Simulation summary

RPBE//rev-vdW-DF2 run on RhSi (rhodium silicide) [Pnma, No. 62], (201)-oriented surface, outer planes as cut: Rh/Rh/Si/Si at depths of 0.0/0.2/0.3/1.2 Å, axes: 5.6 × 3.1 × 6.4 Å (remark: not checked against measurements) finished: work function Φ = 4.21 eV
RPBE//rev-vdW-DF2 run on WSi2 [I4/mmm], (112) surface, outer planes as cut: Si/Si/W/Si at depths of 0.0/0.7/1.3/2.0 Å, axes: 3.2 × 3.2 × 7.9 Å (remark: not checked against measurements) finished: work function Φ = 4.46 eV [measured: WSi2 (I4/mmm): work function 4.7 eV (approximate mid-value of reported values)]
rev-vdW-DF2 run on Ni₂Al₃(101̄2) slab [P3̄m1, No. 164], outer planes as cut: AlNi/Al/AlNi/AlNi at depths of 0.0/0.7/1.5/2.0 Å, axes: 4.0 × 4.0 × 4.9 Å (remark: not checked against measurements) finished: work function Φ = 3.84 eV
rev-vdW-DF2 run on CuAl₂ (copper dialuminide) [I4/mcm, No. 140], (001)-oriented surface, outer planes as cut: Cu2/Al4/Cu2/Al4 at depths of 0.0/1.2/2.4/3.7 Å, axes: 6.0 × 6.0 × 4.9 Å (remark: not checked against measurements) finished: work function Φ = 4.54 eV
optB88-vdW//rev-vdW-DF2 run on NbAl3 [I4/mmm], (110) surface, outer planes as cut: Al2/AlNb/Al2/AlNb at depths of 0.0/1.4/2.7/4.1 Å, axes: 3.8 × 3.8 × 8.6 Å (remark: not checked against measurements) finished: work function Φ = 4.06 eV
DFT-PBEsol run on Ta(110) with 25% of its top-layer atoms replaced by Al (remark: the added element's arrangement is assumed) finished: work function Φ = 4.51 eV
rev-vdW-DF2 run on TiSi₂ (titanium disilicide) [Fddd, No. 70], (111)-oriented surface, outer planes as cut: Ti/Ti/Si/Si at depths of 0.0/0.9/1.3/2.2 Å, axes: 4.8 × 8.3 × 8.5 Å (remark: not checked against measurements) finished: work function Φ = 3.44 eV [measured: TiSi2 (Fddd): work function 3.95 eV]
DFT (r2SCAN) run on Cu (copper) [Fm3̄m, No. 225], (111) cleavage through a layer of substitutional Cr on Cu sites, 4.52 Cr atoms/nm² (1 per 4 primitive surface cells), charge-neutral supercell, cleaved between atomic layers 2.06 Å apart, Cr on the relaxed cleavage surface finished: work function Φ (of the face with Cr) = 4.64 eV
DFT (r2SCAN) run on Ir (iridium) [Fm3̄m, No. 225], (111)-oriented surface, 15.5 Å thick slab, relaxed (1×1) surface, cleaved between atomic layers 2.22 Å apart finished: work function Φ = 5.51 eV [measured: Ir (fcc, Fm-3m): work function 5.76 eV (single crystal, (111) face, field emission retarding potential)]
r²SCAN+rVV10 run on bare NiSi(010), in the setting Pnma, whose b is the shortest axis (remark: the thin slab distorts; the surface is metastable, as it has a lower form) finished: work function Φ = 4.80 eV
DFT-PBEsol run on NiAl (nickel monoaluminide) [Pm3̄m, No. 221], (5 1̄ 1) surface plane, unreconstructed, vicinal to Al-ended (100), second lowest-energy edge termination in PBEsol at midway chemical potentials, whose least coordinated atom is Al with 6 neighbours, stoichiometric (remark: not checked against measurements) finished: work function Φ = 3.99 eV
DFT (r2SCAN) run on Ru [P63/mmc], cleavage through a sheet of Ti on Ru sites in the (0001) plane, 3.95 Ti per nm² or 1 per 4 primitive cells of the plane, neutral cell, cut between atomic planes 2.13 Å apart, with Ti on the relaxed surface after cleaving finished: work function Φ (of the face with Ti) = 4.77 eV
r²SCAN+rVV10//rev-vdW-DF2 run on Mo (molybdenum) [Im3̄m, No. 229], (110)-oriented surface (remark: not checked against measurements) finished: work function Φ = 4.69 eV [measured: work function 4.95 eV ((110) face)]
RPBE on rescaled PBEsol geometries run on NiSi₂ (nickel disilicide), (021)-oriented surface, fluorite structure, unreconstructed, terrace ending in a whole Si-Ni-Si layer, vicinal to (111), third lowest-energy edge termination in PBEsol at midway chemical potentials, whose least coordinated atom is Si with 4 neighbours, stoichiometric (remark: not checked against measurements) finished: work function Φ = 4.72 eV
rev-vdW-DF2 run on CoSi₂ (cobalt disilicide) [Fm3̄m, No. 225], (311)-oriented surface, outer planes as cut: Co/Si/Si/Co at depths of 0.0/0.4/1.2/1.6 Å (remark: not checked against measurements) finished: work function Φ = 4.35 eV [measured: CoSi2 (Fm-3m): work function 4.4 eV]
r²SCAN+rVV10//rev-vdW-DF2 run on Ni₂Si (dinickel silicide) [Pnma, No. 62], (001)-oriented surface, outer planes as cut: Ni/Ni/Si/Ni at depths of 0.0/0.9/1.2/1.9 Å, axes: 5.0 × 3.7 × 7.0 Å (remark: not checked against measurements) finished: work function Φ = 4.37 eV [measured: Ni2Si (Pnma): work function 4.79 eV (polycrystal)]
optB88-vdW//rev-vdW-DF2 run on TiSi (titanium monosilicide) [Pnma, No. 62], (101)-oriented surface, outer planes as cut: Ti/Ti/TiSi/Si at depths of 0.0/0.4/1.4/1.8 Å, axes: 6.5 × 3.6 × 5.0 Å (remark: not checked against measurements) finished: work function Φ = 3.85 eV
RPBE//rev-vdW-DF2 run on MoSi₂ (molybdenum disilicide) [I4/mmm, No. 139], (211)-oriented surface, outer planes as cut: Si/Si/Mo/Si at depths of 0.0/0.5/0.9/1.4 Å, axes: 3.2 × 3.2 × 7.9 Å (remark: not checked against measurements) finished: work function Φ = 4.92 eV [measured: MoSi2 (I4/mmm): work function 4.73 eV]
r²SCAN+rVV10 run on bare Rh(111) finished: work function Φ = 5.23 eV
RPBE//rev-vdW-DF2 run on RuAl (ruthenium aluminide) [Pm3̄m, No. 221], (210)-oriented surface, outer planes as cut: Ru/Al/Ru/Al at depths of 0.0/0.7/1.3/2.0 Å (remark: not checked against measurements) finished: work function Φ = 4.28 eV
rev-vdW-DF2 run on CuAl(310) slab [C2/m, No. 12], outer planes as cut: Al/Cu/Cu/Al2 at depths of 0.0/0.2/0.5/0.9 Å, axes: 12.1 × 4.1 × 6.9 Å (remark: not checked against measurements) finished: work function Φ = 4.41 eV
r²SCAN+rVV10//rev-vdW-DF2 run on CoSi (cobalt monosilicide) [P2₁3, No. 198], (301)-oriented surface, outer planes as cut: Si/Si/Si2/Co at depths of 0.0/0.1/0.3/0.6 Å (remark: not checked against measurements) finished: work function Φ = 4.81 eV [measured: CoSi (P213): work function 4.87 eV (polycrystal)]
optB88-vdW//rev-vdW-DF2 run on HfSi [Pnma], (101) surface, outer planes as cut: Si/HfSi/Hf/Hf at depths of 0.0/0.4/1.5/1.9 Å, axes: 6.9 × 3.8 × 5.2 Å (remark: not checked against measurements) finished: work function Φ = 4.80 eV
optB88-vdW//rev-vdW-DF2 run on IrSi [Pnma], (011) surface, outer planes as cut: Ir2/Ir2/Si2/Si2 at depths of 0.0/0.3/1.1/2.1 Å, axes: 5.6 × 3.3 × 6.3 Å (remark: not checked against measurements) finished: work function Φ = 5.34 eV [measured: IrSi (Pnma): work function 5.08 eV (photoemission in UHV)]